| formula | symmetry | case | theory | remark | result | experiment |
|---|---|---|---|---|---|---|
| AsSbSeTe₂ | P2₁/m | - | PET-OMAD-S+D3(BJ) (machine-learned potential) | without LO-TO splitting | maximum zone-center phonon frequency (no LO-TO splitting) 191 cm-1 | - |
| Na2MgMn3O8 | R-3m | - | DFT (PBE) | - | volume 11 Å^3/atom | - |
| Na₄SiO₄ | P1̄ | - | DFT (PBE) | - | unit-cell parameter a 5.646 Å; cell parameter along the b axis 5.656 Å; c 8.550 Å; mass per unit volume 2.552 g/cm³; ⟨d_NN⟩ 1.966 Å; shortest center-to-vertex distance in the Na coordination polyhedron 2.296 Å | a = 5.576 Å (on the paper's own axes), density = 2.5 g/cm³ |
| NaLiSe | P4/nmm | - | DFT (PBEsol) | - | bulk modulus B_0 30 GPa | - |
| CdSnO₃ | C2/m | under biaxial strain of -2% in the (001) plane | DFT-LDA | - | unit-cell parameter a 13.64 Å; cell parameter along the b axis 3.194 Å; c 6.351 Å; mass per unit volume 6.921 g/cm³; ⟨d_NN⟩ 2.033 Å; shortest center-to-vertex distance in the O coordination polyhedron 1.949 Å | unstrained CdSnO3 (perovskite type, Pnma): density = 7.615 g/cm³ (X-ray cell volume) |
| Ti2HgN2 | P4mm | at 10 GPa | DFT (PBEsol) | - | electronic density of states near the Fermi level (within about 0.2 eV) 0.409 states/eV per atom | - |
| AgTlS | Pnma | - | HSE06 hybrid DFT | - | calculated band-gap energy 1.1 eV | - |
| W₃ReS₄Se₄ | P3m1 | under biaxial strain of +2% in the (0001) plane | GFN1-xTB (tight binding) | - | electronic density of states near the Fermi level (within about 0.4 eV) 0.222 states/eV per atom | - |